{"formula": "ReNbTa₂", "sg": "Fm3̄m, No. 225", "xc": "rMS-RPBEl", "volume [Å³ per atom]": 17}
{"formula": "ordered Al₀.₅Sc₀.₅N", "sg": "P4̄m2, No. 115", "xc": "PET-OMat-S (machine-learned potential)", "volume [Å³ per atom]": 13}
{"formula": "InScS₂", "sg": "P6₃/mmc, No. 194", "case": "-3% biaxial strain parallel to (0001)", "xc": "r2SCAN+rVV10", "volume [Å³ per atom]": 21}
{"formula": "NbIrAgAl", "sg": "F-43m", "xc": "HSE06", "volume [Å³ per atom]": 16}
{"formula": "MoRh3Al2", "sg": "P4/mmm", "xc": "BEEF-vdW", "volume [Å³ per atom]": 14}
{"formula": "ordered Ta₀.₅Nb₀.₅Co₂Al₃", "sg": "I4/mmm, No. 139", "xc": "OFR2", "volume [Å³ per atom]": 13}
{"formula": "VCsTe₃", "sg": "C222₁, No. 20", "xc": "PET-OMat-S (machine-learned potential)", "volume [Å³ per atom]": 37}
{"formula": "scheelite lutetium niobate", "xc": "BEEF-vdW", "volume [Å³ per atom]": 12}
{"formula": "Cu₂Ca₃", "sg": "Immm, No. 71", "xc": "PET-OMAD-S (machine-learned potential)", "volume [Å³ per atom]": 26}
{"formula": "Zr2Si3C4Ge", "sg": "R3m", "case": "at 6 GPa", "xc": "PET-OMat-S (machine-learned potential)", "volume [Å³ per atom]": 14}
{"formula": "Bi₂LuNaO₆", "sg": "R3, No. 146", "xc": "HSE06", "volume [Å³ per atom]": 15}
{"formula": "ZnLaMg", "sg": "P6̄2m, No. 189", "xc": "HSE06", "volume [Å³ per atom]": 26}
{"formula": "yttrium niobate", "sg": "P2/c, No. 13", "xc": "LDA", "volume [Å³ per atom]": 12, "experiment": "YNbO4 (C2/c): volume = 12.22 Å³/atom (diffraction)"}
{"formula": "skippenite (Bi₂Se₂Te)", "xc": "r2SCAN+D3(BJ)", "volume [Å³ per atom]": 31, "experiment": "volume = 29.43 Å³/atom (diffraction)"}
{"formula": "BiMgCa₂As", "sg": "Cmc2₁, No. 36", "xc": "PBEsol", "volume [Å³ per atom]": 27}
{"formula": "A15 AlMo₃", "sg": "Pm3̄n, No. 223", "xc": "r2SCAN+SOC", "volume [Å³ per atom]": 15}
{"formula": "Pd2AgSn", "sg": "P4/mmm", "xc": "PBEsol", "volume [Å³ per atom]": 17}
{"formula": "ordered BeCdS₀.₅Te₁.₅", "sg": "P4̄m2, No. 115", "xc": "MACE-MPA-0 (machine-learned potential)", "volume [Å³ per atom]": 26}
{"formula": "cesium iodide", "sg": "P6₃/mmc, No. 194", "xc": "r2SCAN", "volume [Å³ per atom]": 74, "experiment": "CsI (Pm-3m): volume = 47.62 Å³/atom (diffraction)"}
{"formula": "Ga₂MnBaGe", "sg": "P4/mmm, No. 123", "xc": "WC", "volume [Å³ per atom]": 21}
{"formula": "Ag₂MgCa", "sg": "C2/m, No. 12", "xc": "SG4", "volume [Å³ per atom]": 22}
{"formula": "hexagonal gadolinium oxysulfide", "sg": "P3̄m1, No. 164", "xc": "PBEsol", "volume [Å³ per atom]": 17, "experiment": "volume = 17.15 Å³/atom (293 K, diffraction)"}
{"formula": "ZnAu₂Pt", "sg": "I4̄m2, No. 119", "xc": "HSEsol", "volume [Å³ per atom]": 16}
{"formula": "thortveitite-type yttrium disilicate", "xc": "LDA", "volume [Å³ per atom]": 13, "experiment": "volume = 12.91 Å³/atom (100 K, diffraction)"}
{"formula": "AuAg₃Ca₄Sb₄", "sg": "Imm2, No. 44", "xc": "SevenNet-l3i5 (machine-learned potential)", "volume [Å³ per atom]": 26}
{"formula": "MgHg3RhNi", "sg": "C2/m", "case": "at 4 GPa", "xc": "r2SCAN+rVV10", "volume [Å³ per atom]": 19}
{"formula": "RuMoTi", "sg": "P4/nmm, No. 129", "xc": "HSE06", "volume [Å³ per atom]": 15}
{"formula": "SrYAl4", "sg": "F-43m", "xc": "vdW-DF2", "volume [Å³ per atom]": 23}
{"formula": "Rh3CuAl2", "sg": "P4/mmm", "xc": "PBEsol", "volume [Å³ per atom]": 13}
{"formula": "Al₃Hf₄", "sg": "P6/mmm, No. 191", "xc": "r2SCAN+rVV10", "volume [Å³ per atom]": 19}
{"formula": "RhHf₂Mg", "sg": "P4mm, No. 99", "case": "external pressure of 6 GPa", "xc": "HISS", "volume [Å³ per atom]": 18}
{"formula": "ordered Ge₁.₅Si₁.₅C", "sg": "Pmm2, No. 25", "case": "external pressure of 4.5 GPa", "xc": "HSE06", "volume [Å³ per atom]": 15}